First-principles data

Task: estimate the r2SCAN+D3(BJ)-ATM result for CdCaH<sub>2</sub>O<sub>2</sub>F<sub>2</sub> (space group No. 6).
Answer: formation energy per atom -2.28 eV/atom

Q: What does PET-OMat-S (machine-learned potential) give for ReSi (space group P213)?
A: The formation energy per atom is -0.27 eV/atom.
In experiments on ReSi (P213), the formation enthalpy is -52.7 kJ/mol (cubic, 298 K, uncertainty 20.9 kJ/mol).

Task: estimate the PET-OMat-S (machine-learned potential) result for CrHf<sub>4</sub> (space group No. 87) (remark: without LO-TO splitting).
Answer: highest-frequency Γ mode without LO–TO splitting 193 cm⁻¹

Task: estimate the DFT-HSE06 result for Rb<sub>3</sub>SeO<sub>4</sub>F (space group No. 215).
Answer: mass density 3.554 g/cm³, avg. NN distance r<sub>NN</sub> 2.204 angstrom, unit-cell parameter a 5.804 angstrom and average Rb-site bond length (6 nearest neighbors) 2.913 angstrom

Task: estimate the DFT-r2SCAN result for RuLaBa<sub>2</sub>O<sub>6</sub> (space group No. 148) (uniaxial strain ε = -2% along [11-20]) (remark: not the ground state).
Answer: atomic volume 15.6 A^3/atom
Experimentally, unstrained RuLaBa2O6 (P-1) has a volume of 15.59 Å³/atom (diffraction).

Q: What does DFT-r2SCAN give for Ag<sub>3</sub>SeF (space group No. 146)?
A: The formation energy per atom is -0.53 eV/atom.

Q: What does DFT (LDA) give for Ga<sub>2</sub>TeS (space group No. 164) (shear strain of +6.75% between the [1-100] and [0001] directions) (remark: without LO-TO splitting)?
A: The highest-frequency Γ mode without LO–TO splitting is 319 cm⁻¹.

Task: estimate the DFT-r2SCAN result for In<sub>4</sub>PAs<sub>2</sub>Sb (space group No. 111) (remark: without LO-TO splitting).
Answer: highest-frequency Γ mode without LO–TO splitting 287 cm⁻¹

Q: What does DFT-HSE06 give for PdTaGe<sub>2</sub> (space group No. 129) (remark: without LO-TO splitting)?
A: The highest-frequency Γ mode without LO–TO splitting is 260 cm⁻¹.

Q: What does WC give for AuNiP (space group P4/nmm)?
A: The mean density of states in a window of roughly ±0.2 eV centred on E<sub>F</sub> is 0.722 states/eV per atom.

Q: What does r2SCAN-L give for HgPb<sub>2</sub>CdSTe<sub>3</sub> (space group No. 6) (remark: doubtful: the cell and its end members may not have kept one structure)?
A: The E<sub>mix</sub> (ref. Cd<sub>3</sub>HgSTe<sub>3</sub> and Pb<sub>3</sub>HgSTe<sub>3</sub>, both Pm) is 27.18 meV/atom.

Q: What does DFT-HSE06 give for GaInCu<sub>2</sub>S<sub>4</sub> (space group No. 82)?
A: The computed direct band gap is 1.712 eV.

Q: What does DFT-r2SCAN give for CaSrNBr (space group No. 160)?
A: The average electron effective mass is 0.56 m_e.

Q: What does rev-vdW-DF2 give for MgCuO2 (space group #67) (-1.5% uniaxial strain along [010])?
A: The mean density of states in a window of roughly ±0.2 eV centred on E<sub>F</sub> is 0.249 states/eV per atom.

Q: What does DFT-HSE06 give for CuAgB2S4 (space group I-4) (+2.4% biaxial strain in the (100) plane)?
A: The computed electronic band gap is 2.98 eV.

Q: What does DFT-PBEsol give for YCuOSe (space group P4/nmm) (at 10 GPa) (remark: without LO-TO splitting)?
A: The highest-frequency Γ mode without LO–TO splitting is 562 cm⁻¹.

Q: What does PET-OMat-S+D3(BJ) (machine-learned potential) give for β-SeO2 (space group Pmc21) (-0.8% biaxial strain in the (001) plane) (remark: without LO-TO splitting)?
A: The highest-frequency Γ mode without LO–TO splitting is 884 cm⁻¹.

Q: What does DFT-PBEsol give for Au<sub>2</sub>BaSiS<sub>3</sub>Se (space group No. 1)?
A: The isotropic aggregate V<sub>S</sub> is 1.337 km s⁻¹ and the Debye temperature (elastic) is 154.7 K.

Q: What does DFT (LDA) give for P2Se (space group P21/m) (-1.5% biaxial strain in the (001) plane)?
A: The lowest zone-center optical phonon frequency (negative if imaginary) is 80.22 cm⁻¹.

Task: estimate the DFT-r2SCAN result for Y4Au3Li (space group P4/mmm).
Answer: lowest zone-center optical phonon frequency (negative if imaginary) 37.44 cm⁻¹

Q: What does r2SCAN+D3(BJ)-ATM give for NbTa<sub>5</sub>Zr<sub>2</sub>O<sub>12</sub> (space group No. 1)?
A: The direction-averaged hole mass m<sub>h</sub> (harmonic mean) is 2.520 m_e.

Q: What does DFT-PBEsol give for Hf<sub>3</sub>ScN<sub>4</sub> (space group No. 65) (remark: doubtful)?
A: The formation energy per atom is -1.98 eV/atom.

Q: What does DFT-r2SCAN give for AlB<sub>4</sub>Sb<sub>5</sub> (space group No. 160)?
A: The unit-cell parameter a is 3.815 angstrom, the c-axis lattice parameter is 47.86 angstrom, the mass density is 5.608 g/cm³ and the avg. NN distance r<sub>NN</sub> is 2.308 angstrom.

Task: estimate the DFT-HSE06 result for ZnCoHf (space group No. 63).
Answer: K<sub>0</sub> 156 GPa